Computed values

1. CoPdB2 (space group No. 38): MACE-MPA-0 (machine-learned potential) E_form -0.09 eV per atom
2. NbTi5C6 (space group No. 164): DFT (PBEsol) wavenumber of the lowest-lying optical phonon at the Brillouin zone centre (negative if imaginary) 111.2 1/cm
3. YAuCuSi2 (space group No. 119): DFT (PBEsol) E_form -0.67 eV per atom
4. La5YAu4Ag2 (space group No. 107): r2SCAN meta-GGA wavenumber of the lowest-lying optical phonon at the Brillouin zone centre (negative if imaginary) 13.58 1/cm
5. ScGaAl2N4 (space group P2/m): mBJ harmonic mean of the directional hole effective masses 0.656 mₑ
6. cubic GeTe (space group Fm-3m): rVV10 atomic volume 28.3 Å3/atom [measured: volume 26.81 Å³/atom (diffraction)]
7. Fe3Pt3Sb2As (space group P-6), on the lattice of Fe3Ni3Sb2As: r2SCAN+rVV10 net magnetic moment μ 0.85 Bohr magnetons per atom
8. Co4Ti3Al (space group No. 229): r2SCAN+rVV10 net magnetic moment μ 0.36 Bohr magnetons per atom
9. Na2Al2S3Se (space group No. 5): M06-SX theoretical energy gap 4.65 eV
10. post-perovskite MgGeO3, uniaxial [010] strain of +2.25%, laterally clamped: HSE06 hybrid DFT theoretical minimum direct energy gap 4.551 eV [measured: unstrained MgGeO3 (Pbca): optical gap 5.68 eV (polycrystal, 295 K, diffuse reflectance)]
11. wurtzite ZnS: WC theoretical energy gap 2.01 eV [measured: band gap 3.91 eV (2H, 2 K, gap at Gamma)]
12. MgIn5O8 (space group F-43m): HSE06 hybrid DFT theoretical energy gap 0.00 eV